{"compound": "GaTi₆Sb", "space_group": "Amm2, no. 38", "method": "DFT-r2SCAN", "maximum on-site magnetic moment [μ_B]": 0.92, "magnetic polarization J [T]": 0.00, "abs((N_↑ − N_↓)/(N_↑ + N_↓)) at EF [%]": 0.00, "energy change from FM to the most stable non-FM ordering [meV per magnetic atom]": -20}
{"compound": "FeVSbO6", "space_group": "P42nm", "method": "DFT-HSE06", "maximum on-site magnetic moment [μ_B]": 4.05, "magnetic polarization J [T]": 0.00, "energy change from FM to the most stable non-FM ordering [meV per magnetic atom]": -23}
{"compound": "LaGdN2", "space_group": "R-3m", "method": "r²SCAN+rVV10", "remark": "the magnetic order is undecided", "maximum on-site magnetic moment [μ_B]": 6.93, "magnetic polarization J [T]": 1.21, "energy change from FM to the most stable non-FM ordering [meV per magnetic atom]": 1}
{"compound": "VMgO₂", "space_group": "I4₁/amd, no. 141", "method": "r²SCAN+U", "maximum on-site magnetic moment [μ_B]": 2.19, "magnetic polarization J [T]": 0.00, "energy change from FM to the most stable non-FM ordering [meV per magnetic atom]": -228}
{"compound": "Al₆Mn₅", "space_group": "Immm, no. 71", "method": "DFT-r2SCAN", "maximum on-site magnetic moment [μ_B]": 3.06, "magnetic polarization J [T]": 1.06, "abs((N_↑ − N_↓)/(N_↑ + N_↓)) at EF [%]": 16, "energy change from FM to the most stable non-FM ordering [meV per magnetic atom]": 36}
{"compound": "bcc Co", "method": "DFT-r2SCAN", "maximum on-site magnetic moment [μ_B]": 2.03, "magnetic polarization J [T]": 2.04, "abs((N_↑ − N_↓)/(N_↑ + N_↓)) at EF [%]": 71, "energy change from FM to the most stable non-FM ordering [meV per magnetic atom]": 322, "expt.": "Co (Im-3m): ordered moment 1.7 μB (film, for Co); Co (bcc, Im-3m): saturation magnetisation 0.901 T (1.1 nm film on GaAs(001))"}
{"compound": "Al₈In₃MnSb₁₂", "space_group": "P1, no. 1", "method": "r²SCAN+rVV10", "maximum on-site magnetic moment [μ_B]": 4.18, "magnetic polarization J [T]": 0.06, "abs((N_↑ − N_↓)/(N_↑ + N_↓)) at EF [%]": 83, "energy change from FM to the most stable non-FM ordering [meV per magnetic atom]": 7}
{"compound": "AlCo₈", "space_group": "I4/mmm, no. 139", "method": "DFT-r2SCAN", "maximum on-site magnetic moment [μ_B]": 1.84, "magnetic polarization J [T]": 1.61, "abs((N_↑ − N_↓)/(N_↑ + N_↓)) at EF [%]": 50, "energy change from FM to the most stable non-FM ordering [meV per magnetic atom]": 191}
{"compound": "L21 GaNbFe₂", "method": "DFT-r2SCAN", "maximum on-site magnetic moment [μ_B]": 2.21, "magnetic polarization J [T]": 0.00, "abs((N_↑ − N_↓)/(N_↑ + N_↓)) at EF [%]": 0.00, "energy change from FM to the most stable non-FM ordering [meV per magnetic atom]": -194}
{"compound": "CaLaCrMoO6", "space_group": "Pc", "method": "DFT-r2SCAN", "maximum on-site magnetic moment [μ_B]": 2.25, "magnetic polarization J [T]": 0.10, "energy change from FM to the most stable non-FM ordering [meV per magnetic atom]": -93}
{"compound": "CoFe₅", "space_group": "Cmmm, no. 65", "method": "DFT-r2SCAN", "maximum on-site magnetic moment [μ_B]": 2.89, "magnetic polarization J [T]": 2.54, "abs((N_↑ − N_↓)/(N_↑ + N_↓)) at EF [%]": 52, "energy change from FM to the most stable non-FM ordering [meV per magnetic atom]": 122}
{"compound": "Bi₂CoDy₅", "space_group": "Pnma, no. 62", "method": "r²SCAN+rVV10", "remark": "4f moments left out; the magnetic order is undecided", "maximum on-site magnetic moment [μ_B]": 0.75, "magnetic polarization J [T]": 0.01, "abs((N_↑ − N_↓)/(N_↑ + N_↓)) at EF [%]": 37, "energy change from FM to the most stable non-FM ordering [meV per magnetic atom]": 2}